Calculated properties

TaGe [R3̄m] was studied in rev-vdW-DF2, where its formation energy equals 0.46 eV/atom.
NaLi5Bi2 [P3m1] was studied in PET-OMat-S+D3(BJ) (machine-learned potential), where its elastic constant C44 equals 13.83 GPa, its Poisson's ratio (Hill average) equals 0.191, its longitudinal speed of sound in a polycrystal equals 3.407 km/s, its transverse speed of sound in a polycrystal equals 2.107 km/s and its elastic Debye temperature equals 250.1 K.
Within DFT-PBEsol, CoTiSi [P6̄2m] is found to have a lattice constant a of 5.955 Å, a lattice constant c of 3.682 Å, a density of 5.943 g/cm³ and a mean distance to the nearest neighbour of 2.390 Å.
Within DFT-PBE, ordered Ge₁.₅Si₁.₅N₄ [Pm] (-1% isotropic strain within the (001) plane) is found to have a longest distance from Si to its first shell of neighbours of 1.776 Å and a strain normal to the (001) plane of 0.778 %.
ordered W₀.₇₅Mo₀.₂₅O₃ [P4mm] was studied in PET-MAD-S 1.6 (machine-learned potential), where its lowest optical phonon at the zone centre (negative if imaginary) equals -169.8 cm⁻¹.
Within DFT (r2SCAN), Zn₂Cd₃MgO₆ [P3m1] is found to have a mean electron effective mass of 0.16 m_e.
ordered Si₀.₅Ge₀.₅ [Ama2] ([010] axis strained uniaxially by +2%) was studied in GFN1-xTB (tight binding), where its lowest optical phonon at the zone centre (negative if imaginary) equals 60.77 cm⁻¹.
Within SevenNet-l3i5 (machine-learned potential), Pd2ScHg [Fm-3m] (on the lattice of Pd2AuHg) is found to have a lowest optical phonon at the zone centre (negative if imaginary) of 80.95 cm⁻¹.
BiRuO3 [R3c] (-1.2% uniaxial strain along [0001]) was studied in MACE-MPA-0 (machine-learned potential), where its volume equals 12.7 Å³/atom.
Within DFT-PBEsol, a nanosheet of MoW₂Se₆ (lattice parameters set to W₂MoS₆ values) is found to have a hole mass (harmonic mean over directions) of 0.584 m_e.
Within DFT-PBEsol, NbV4MoC6 [P-6m2] is found to have a formation energy of -0.13 eV/atom.
TiLuSeO₆ [P312] (pressure: 4 GPa) was studied in DFT-PBEsol (remark: doubtful: the average over energy may be far from the value at the Fermi level itself, and can even change the other way), where its density of states within about 0.2 eV of the Fermi level equals 0.475 states/eV per atom.
In2AlNAs2 [I-4m2] was studied in PET-MAD-S 1.6 (machine-learned potential), where its bulk modulus equals 79 GPa.
Within MACE-MPA-0 (machine-learned potential), Al₃Ni₉C [P4/mmm] (pressure: 6 GPa) is found to have a volume of 10.7 Å³/atom.
Within optB86b-vdW, Al₂CuAg [Pmmm] is found to have a density of states within about 0.2 eV of the Fermi level of 0.250 states/eV per atom and a mean Fermi velocity of 11.13 10⁵ m/s.
WMo3Se2Te6 [P3m1] was studied in r²SCAN+rVV10, where its calculated smallest direct gap equals 0.961 eV.
hexagonal close-packed Tc (pressure: 10 GPa) was studied in CHGNet 0.3.0 (machine-learned potential), where its volume equals 14.2 Å³/atom. Experimentally, Tc (P63/mmc) at ambient pressure has a volume of 14.30 Å³/atom (diffraction).
Within rev-vdW-DF2, HfTe₂ [P6₃/mmc] is found to have a bulk modulus of 31 GPa.
1T-SnSe₂ [P3̄m1] (pressure: 3 GPa) was studied in r²SCAN+D3(BJ), where its volume equals 24.3 Å³/atom. Experimentally, SnSe2 (P-3m1) at ambient pressure has a volume of 25.74 Å³/atom (diffraction).
Within PET-MAD-S 1.6 (machine-learned potential), AlCu₂Ag₂ [R3m] is found to have a volume of 14.7 Å³/atom.
Within PBE+D3(BJ), PtHfSe₄ [P2/m] (pressure: 8 GPa) is found to have a longest distance from Pt to its first shell of neighbours of 2.616 Å and a change in volume of -13.20 %.
CaK₂C₂O₆ [R3̄m] (-1.5% (0001) biaxial strain, out-of-plane dimension fixed) was studied in DFT (LDA), where its calculated smallest direct gap equals 4.310 eV.
Within DFT-PBEsol, ordered Cd₀.₇₅Mg₀.₂₅Te₀.₅Se₀.₅ [Pm] is found to have a mean distance from the Mg site to its 4 nearest neighbours of 2.702 Å.
Within DFT (r2SCAN), FeInZn₂O₅ [P6₃/mmc] is found to have a largest spin moment on one atom of 4.140 μB.